{"formula": "hexagonal AlN3Ti4", "sg": "P63/mmc", "xc": "MS2", "remark": "the same as without the splitting, since it is a metal in MS2", "top Γ-point phonon frequency ν_max with the long-range dipole-dipole (LO-TO) correction [cm⁻¹]": 614}
{"formula": "CuAs2O4", "sg": "P42/mbc", "xc": "r2SCAN, Reuss's bound, as under hydrostatic pressure", "compression modulus [GPa]": 30}
{"formula": "hexagonal BaSn5", "sg": "P6/mmm", "xc": "SCAN", "mean atomic volume [Å³/atom]": 29.9}
{"formula": "fluorite-type strontium dichloride", "sg": "Fm-3m", "xc": "BEEF-vdW", "calculated energy gap [eV]": 5.32, "experimental value": "band gap 7.5 eV"}
{"formula": "Zn2MoO4(TeO3)", "sg": "P21", "xc": "optB86b-vdW", "unit cell dimension a [angstrom]": 5.179, "b [angstrom]": 8.413, "cell parameter along the c axis [angstrom]": 7.257, "unit cell parameter beta [°]": 99.35}
{"formula": "layered perovskite SRO214", "sg": "I4/mmm", "xc": "r2SCAN+D3", "mean atomic volume [Å³/atom]": 13.6, "experimental value": "volume 13.64 Å³/atom (diffraction)"}
{"formula": "B1 calcium monoselenide", "xc": "revTPSS", "zone-center TO phonon frequency [cm⁻¹]": 179, "experimental value": "zone-centre TO phonon 168 cm⁻¹"}
{"formula": "Cs2Hg3S4", "sg": "Ibam", "case": "on the r2SCAN+rVV10 structure", "xc": "evGW0", "calculated E_g^dir [eV]": 3.47, "experimental value": "band gap 2.8 eV"}
{"formula": "orthorhombic Na2W2O7 (disodium ditungstate)", "sg": "Cmce", "xc": "r2SCAN, corrected for spin-orbit coupling", "formation energy per atom [eV/atom]": -2.33, "experimental value": "formation enthalpy -2485 kJ/mol"}
{"formula": "calcite-type nickelous carbonate", "xc": "HSE06+D3", "remark": "D3 may have made this false", "calculated energy gap [eV]": 5.41}
{"formula": "CaC2-type barium dioxide", "xc": "BLYP", "formation energy per atom [eV/atom]": -1.96, "experimental value": "formation enthalpy -628 kJ/mol, or -2.17 eV/atom"}
{"formula": "orthorhombic KH3Se2O6 (potassium trihydrogen selenite)", "sg": "Pbcn", "xc": "LDA", "unit cell dimension a [angstrom]": 15.510, "b [angstrom]": 5.948, "cell parameter along the c axis [angstrom]": 6.087}